Within DFT (LDA), gray Se (remark: doubtful: it relaxed to a cell whose proportions differ from the given one's by over 8%) is found to have a calculated energy band gap of 0.19 eV. As measured, Se (P3121) has a band gap of 1.84 eV (gray, helical chains).

Within TASK, BaNNbO2 in P4mm, tetragonal (in the unit cell of SrNbNO2) is found to have a calculated energy band gap of 2.46 eV. Measurements on unstrained BaNNbO2 (Pm-3m) find a band gap of 2.0 eV (powder, diffuse reflectance).

Within DFT-HSE06, AlCu6Zr in P4/mmm, tetragonal (remark: doubtful: it includes the strain energy of another functional's geometry) is found to have a ΔEf of -0.04 eV per atom.

Within BLYP, In3Pd2TiZr2 in Amm2, orthorhombic is found to have a magnetization M of 0.05 μB per atom.

As2CaZn2 in P-3m1, trigonal was studied in DFT-r2SCAN, where its ρ equals 5.094 g/cm3, its mean nearest-neighbour (NN) spacing equals 2.615 angstrom, its a-axis length equals 4.152 angstrom, its lattice parameter c equals 7.001 angstrom and its average of the 7 shortest interatomic distances from the As site equals 2.739 angstrom. Experiment gives it a density of 5.06 g/cm³ (CaAl2Si2 type, X-ray density, X-ray diffraction) and a = 4.162, c = 7.01 Å (diffraction).

Within DFT-PBEsol, AlHf2Pt3 in R-3m, rhombohedral is found to have a lowest optical-branch frequency at the BZ center (negative for an imaginary mode) of -36.31 cm-1.

Within DFT-HSE06, AlCu4GeScTi in P4/mmm, tetragonal is found to have a near-Fermi-level density of states (DOS, window half-width ≈ 0.2 eV) of 0.292 states/eV per atom.

Cd2Y in P6/mmm, hexagonal was studied in DFT-r2SCAN, where its bulk resistivity × MFP, basal plane equals 14.88 10⁻¹⁶ Ω m² and its ρ0λ along c equals 7.894 10⁻¹⁶ Ω m².